Computed values

* ZnSe (space group P4/nmm, #129), ε_biax = -3% in the (001) plane: r2SCAN+D3(BJ) (remark: without LO-TO splitting) maximum zone-center phonon frequency (no LO-TO splitting) 261 cm^-1 [expt.: unstrained ZnSe (zinc blende, F-43m): highest zone-centre phonon 205 cm⁻¹ (powder, 300 K, Raman scattering)]
* SbGaSe2Te (space group R3m, #160): r2SCAN+D3(BJ)-ATM (remark: doubtful: it includes the strain energy of another functional's geometry) heat of formation -0.28 eV/atom
* HgZnS2 (space group Cm), -0.75% biaxial strain in the (010) plane: DFT (r2SCAN) cell length a 14.66 angstrom, length of lattice vector b 3.998 angstrom, cell parameter along the c axis 9.550 angstrom, calculated density 6.094 g/cm³, average nearest-neighbor distance ⟨d_NN⟩ 2.403 angstrom, min. S–1NN distance 2.336 angstrom
* Ga2NP (space group P3m1): DFT (PBE) calculated density 4.745 g/cm³, average nearest-neighbor distance ⟨d_NN⟩ 2.090 angstrom, cell length a 3.553 angstrom, cell parameter along the c axis 5.904 angstrom, mean first-shell distance ⟨R⟩ for the Ga site 2.088 angstrom
* Mg4As2S (space group P3m1, #156): DFT (PBE) (remark: doubtful: it includes the strain energy of another functional's geometry) heat of formation -0.60 eV/atom
* rock-salt MgSe (space group Fm-3m): PET-OMAD-S+D3(BJ) (machine-learned potential) heat of formation -1.30 eV/atom [expt.: formation enthalpy -272 kJ/mol (NaCl type (B1), 298 K)]
* HfZr2N3 (space group P-3m1, #164): PET-OMAD-S (machine-learned potential) mean atomic volume 11.6 Å^3/atom
* NaLiTa2O6 (space group R3): DFT (PBE) calculated density 6.931 g/cm³, average nearest-neighbor distance ⟨d_NN⟩ 2.001 angstrom, cell length a 5.398 angstrom, cell parameter along the c axis 13.89 angstrom, average distance from the Na site to its 12 nearest neighbors 2.787 angstrom
* K4NCl (space group P-6m2): rev-vdW-DF2 mean atomic volume 27.2 Å^3/atom
* MgSn2O3, ultrathin sheet, uniaxial strain of +1% parallel to the shortest primitive vector: HSE06@PBE theoretical lowest direct bandgap 3.195 eV
* Co2PtCu4 (space group R3m, #160), ε_biax = -1.2% in the (0001) plane: DFT (PBEsol) magnetic moment 0.49 μB per atom
* K2YTe2F (space group Cmmm, #65), in the unit cell of Ag2YTe2F: DFT (PBEsol) theoretical band gap 0.52 eV